We ran HSE06 on a freestanding sheet of Ge2IBr3 and found that its ionization potential (IP) is 6.59 eV.
When Ga substituting for Cd in CdIn2Se4 (space group P-42m) (1 in 4) is calculated with rSCAN (remark: doubtful: it includes the strain energy of another functional's geometry), the substitution energy is 0.90 eV.
When orthorhombic TiNbSi4(010) surface (space group Amm2) (d_slab = 3.5 Å) is calculated with PET-OMat-S (machine-learned potential), the E_surf is 1.96 J m-2.
When Te (space group Pm-3m) is calculated with WC, the cell volume per atom is 31.2 Å3/atom. When Te (P3221) is measured, the volume is 33.77 Å³/atom (diffraction).
We ran PBE on the (001) facet of orthorhombic titanium dioxide (TiO2) (space group Pnma) (d_slab = 4.5 Å) and found that its calculated minimum direct band gap is 2.200 eV. In experiments on bulk TiO2 (anatase, I41/amd), the smallest direct gap is 3.5 eV.
When a freestanding sheet of CdI2-type magnesium bromide (4-layer slab) is calculated with PBE+D2, the calculated minimum direct band gap is 4.575 eV. In the lab, bulk MgBr2 (P-3m1) shows a band gap of 8.2 eV.
When a freestanding sheet of hexagonal Ga2SeS (space group P6_3mc) (2-layer slab) is calculated with r2SCAN+D3(BJ), the calculated minimum direct band gap is 2.204 eV.
We ran PBE+D4 on tetragonal SrCaSbI (space group P4/mmm) and found that its formation enthalpy is -1.36 eV/atom.
We ran LDA on monoclinic InGaAl2O6 (space group Cm) and found that its cell volume per atom is 10.6 Å3/atom.
When the point defect Li_i[0] in cubic aluminum nitride (AlN) (space group F-43m) (32-atom supercell, Al-rich conditions) is calculated with PET-OMat-S (machine-learned potential), the E_f is 1.06 eV.
We ran r²SCAN on zinc blende cadmium oxide (remark: doubtful: the gap is so narrow that the bands may be crossed or inverted) and found that its calculated minimum direct band gap is 0.026 eV. Experiment gives CdO (Fm-3m) a smallest direct gap of 2.22 eV (polycrystal, optical, degenerate n-type, annealed at 800 C, Burstein shifted, photocurrent spectroscopy).
When tetragonal ScSnSe2I (space group I-4m2) is calculated with HSE06, the calculated largest gap near EF is 1.102 eV and the calculated E_LUMO − E_HOMO is 1.102 eV.
When a freestanding sheet of monoclinic InGaSe2 (space group Cm) (1 ML) is calculated with HSE06@PBE, the calculated VBM–CBM gap is 2.56 eV.
When the (110) facet of chromatite (calcium chromate) (d_slab = 10.4 Å) is calculated with PET-OMAD-S (machine-learned potential), the E_surf is 0.46 J m-2.
When the (010) surface of α-HGaO2 (space group Pnma) (7.4 Å film) is calculated with LDA, the E_vac − E_CBM is 4.51 eV.
When the point defect Zr_Cd[0] (site 2 of 2) in rhombohedral Cd2HfZrO6 (space group R3) (30-atom host supercell) is calculated with HSE03, the calculated largest gap near EF is 2.280 eV and the calculated E_LUMO − E_HOMO is 0.457 eV.